Simulation summary

According to DFT-r2SCAN, 2H-Ge (P = 1.5 GPa) (remark: without LO-TO splitting) has a maximum zone-center phonon frequency (no LO-TO splitting) of 305 cm-1. As measured, Ge (4-layer polytype, P63/mmc) at ambient pressure has a highest zone-centre phonon of 299 cm⁻¹ (powder, Raman).
According to LAK, M'-LuTaO4 (under uniaxial strain of +1.5% in the [010] direction, other dimensions fixed) has a mh* (harmonic average over directions) of 1.873 mₑ.
According to PET-OMAD-S (machine-learned potential), Cs2Au2Br3Cl3 in Fmm2, orthorhombic (-2.4% equibiaxial strain in (100)) (remark: doubtful: this method may have relaxed the cell to another structure than the given one) has a strain energy per atom of -5.697 meV atom⁻¹ and an average of the two in-plane principal stresses (tension taken as positive) of -0.450 GPa.
According to DFT-PBE, half-Heusler LiZnAs in F-43m has a calculated direct gap Eg,dir of 0.533 eV. In experiments on it, the band gap is 1.51 eV (300 K, optical absorption edge).
At the DFT-PBEsol level, intermetallic AgCuPdSn in F-43m, cubic (fixed AgCuNiSn cell) shows a density of states within about 0.2 eV of the Fermi energy of 0.295 states/eV per atom and an average vF of 11.12 10⁵ m/s.
At the DFT (LDA) level, B2NP in Amm2, orthorhombic shows a calculated direct gap Eg,dir of 1.148 eV.
According to PET-OMat-S (machine-learned potential), ordered AlAs0.5Sb0.5 in R3m, rhombohedral (remark: without LO-TO splitting) has a maximum zone-center phonon frequency (no LO-TO splitting) of 349 cm-1.
At the rigid-ion Morse (force field) level, LiNbO3-type MgSiO3 (-1.2% equibiaxial strain in (0001)) shows a strain energy per atom of 4.428 meV atom⁻¹ and an average of the two in-plane principal stresses (tension taken as positive) of -6.761 GPa.
According to rev-vdW-DF2, InGaSe2 in P3m1 (+3% uniaxial strain along [11-20]) has an average strain perpendicular to the loading direction of -0.824 %.
At the DFT-PBEsol level, BaTiO2S in P4/mmm, tetragonal (P = 7.5 GPa) shows an average volume per atom of 15 Å3/atom.
At the DFT-PBE level, B2 VRu (-1% equibiaxial strain in (001)) shows a density of states within about 0.2 eV of the Fermi energy of 1.640 states/eV per atom, an average vF of 2.951 10⁵ m/s, a strain energy per atom of 2.193 meV atom⁻¹ and an average of the two in-plane principal stresses (tension taken as positive) of -2.235 GPa.
At the DFT (LDA) level, ScSnGeSbSe5 in P3m1, trigonal (-1% equibiaxial strain in (0001)) shows a calculated direct gap Eg,dir of 0.726 eV.
According to r²SCAN+rVV10, CoFePdNi5 in P4/mmm has a calculated Eg of 0.0 eV.
According to r²SCAN+D4, CuHFCl in R3m, rhombohedral (+2% equibiaxial strain in (0001)) has a conduction-band effective mass of 0.39 mₑ.
At the DFT-PBEsol level, Cs2CdSnBr5Cl in Amm2, orthorhombic shows a cell length a of 5.691 Å, a b of 11.22 Å, a cell parameter along the c axis of 10.93 Å, a theoretical density of 4.436 g/cm3, a nearest-neighbor distance averaged over all atoms of 2.951 Å and a shortest Cl–X distance (X in the first shell) of 2.587 Å.
At the DFT-PBE level, indium copper oxide (InCu7O4) in P2/m, monoclinic (+1.5% equibiaxial strain in (100)) shows an average volume per atom of 15 Å3/atom.
According to PET-MAD-S 1.6 (machine-learned potential), SnSi2O6 in C2 has an average volume per atom of 14 Å3/atom.
At the DFT (LDA) level, GeSi2 in P3m1 shows a formation energy per atom of 0.0 eV per atom.
According to DFT-PBEsol, In2NP in P3m1, trigonal (remark: without LO-TO splitting) has a maximum zone-center phonon frequency (no LO-TO splitting) of 487 cm-1.
At the rVV10 level, iron iodide (FeI2) in C2/m, monoclinic shows a magnetization M of 0.0 μB per atom.
According to PET-MAD-S 1.6 (machine-learned potential), silver mercury hydride (AgHgH3) in Pm-3m, cubic has a wavenumber of the lowest-lying optical phonon at the Brillouin zone centre (negative if imaginary) of -280.4 cm-1.
According to SCAN, zincblende AlAs in F-43m, cubic (uniaxial strain ∥ [001]: -2.4%) has a conduction-band effective mass of 0.33 mₑ. When unstrained AlAs (F-43m) is measured, the electron mass is 0.35 m_e (density-of-states, approximate).
At the DFT-PBE level, CoNiSi4 in R-3m (-1.5% uniaxial strain along [0001]) shows a calculated Eg of 0.0 eV.
According to PET-OMAD-S (machine-learned potential), tungsten molybdenum silicide (W2MoSi6) in C222, orthorhombic (-3% equibiaxial strain in (010)) has an average volume per atom of 13 Å3/atom.